Dy$_2$GeI$_2$ (R-3m) was studied in HSE06+D3, where its density equals 7.08 g/cm³ and its energy above competing phases equals -40 meV/atom.
Sm2MgS4 (Fd-3m) was studied in r²SCAN+rVV10, where its lattice thermal conductivity in its best direction at 300 K by the Boltzmann equation in r2SCAN equals 5.79 W/(m K).
MgPt$_3$O$_6$ (Cmmm) was studied in r2SCAN, where its energy of formation equals -1.13 eV per atom.
Within r2SCAN, the MgCu$_2$(21-30) surface (P6$_3$/mmc) is found to have a work function of 3.90 eV.
Gd2S3-type yttrium oxide (Pnma) was studied in Boltzmann equation in the hybrid HSE06, where its share of the lattice thermal conductivity that is tunnelling between modes at 300 K by the Boltzmann equation in HSE06 equals 21.65 %, its ratio of the best direction's lattice thermal conductivity to the worst's at 300 K by the Boltzmann equation in HSE06 equals 2.65, its lattice thermal conductivity in its worst direction at 300 K by the Boltzmann equation in HSE06 equals 1.62 W/(m K), its mean width of the phonons, as a share of their frequency, at 300 K by the Boltzmann equation in HSE06 equals 4.88 % and its mean lattice thermal conductivity in HSE06 at 300 K equals 2.91 W/(m K). As measured, Y2O3 (Ia-3) has a thermal conductivity of 14 W/(m K) (293 K).
The (130) surface of SrSc2O4 (Cmcm) was studied in r2SCAN, where its surface energy equals 0.91 J/m².
Within r2SCAN, AgCuAl$_2$S$_4$ (I-4) is found to have a shear modulus of 28 GPa and a Young's modulus of 76 GPa.
Zn$_3$InGaO$_6$ (R3m) was studied in r2SCAN, where its lattice thermal conductivity along a at 300 K by the Boltzmann equation in r2SCAN equals 27.74 W/(m K), its lattice thermal conductivity along b at 300 K by the Boltzmann equation in r2SCAN equals 27.74 W/(m K), its lattice thermal conductivity along c at 300 K by the Boltzmann equation in r2SCAN equals 14.25 W/(m K), its free path beyond which half of the heat is carried at 300 K by the Boltzmann equation in r2SCAN equals 124.1 nm, its mean lattice thermal conductivity with one isotope of each element at 300 K by the Boltzmann equation in r2SCAN equals 24.18 W/(m K) and its share of the heat-carrying phonons' scattering that is by four-phonon collisions at 300 K by the Boltzmann equation in r2SCAN equals 7.3 %.
BeAl2SiN4 (Pc) was studied in r²SCAN+rVV10, where its density equals 3.28 g/cm³, its energy above competing phases equals 20 meV/atom and its cohesive energy equals 5.97 eV/atom.
Within r²SCAN, from the optical spectrum, Y$_4$CoCu$_3$ (Pmm2) is found to have a plasma energy of the free electrons of 3.16 eV.
CsDyBeTe$_3$ (Cmcm) was studied in full matrix elements in PBEsol, on HSE06's bands, where its hole mobility from full matrix elements equals 32 cm²/(V s).
copper tantalum selenide (Cu$_3$TaSe$_4$) (I-42m) was studied in r²SCAN+rVV10, where its static permittivity equals 15.0.
manganese ferrite (MnFe$_2$O$_4$) (Imma) was studied in r²SCAN+U with the gap of HSE06, with independent particles, where its film's extinction coefficient k at 248 nm equals 1.04 and its film's refractive index n at 248 nm equals 2.45.
Ni4GeSi3 (P21/m) was studied in r²SCAN, from the optical spectrum, where its plasma energy of the free electrons equals 5.28 eV.
Within Eliashberg theory (on r²SCAN's linear response, with PBEsol's spin-orbit correction), Hf$_2$Nb$_2$C$_3$ (R-3m) (spin-orbit: if heavy) is found to have a superconducting temperature by isotropic Eliashberg theory in r2SCAN, with any correction for spin-orbit coupling of 0.0 K, a superconducting temperature by anisotropic Eliashberg theory in r2SCAN, with any correction for spin-orbit coupling of 0.0 K, an electron-phonon coupling λ of 0.32, a logarithmic mean energy of the phonons that couple in r2SCAN, with any correction for spin-orbit coupling of 33.2 meV, a Sommerfeld coefficient γ in r2SCAN, with any correction for spin-orbit coupling of 5.18 mJ/(mol K²) and a product of λ and the phonons' mean square energy in r2SCAN, with any correction for spin-orbit coupling of 729 meV².
perovskite calcium stannate was studied in r²SCAN+rVV10, where its bulk modulus equals 170 GPa. Measurements on it find a bulk modulus of 167.2 GPa (powder, ultrasonic interferometry).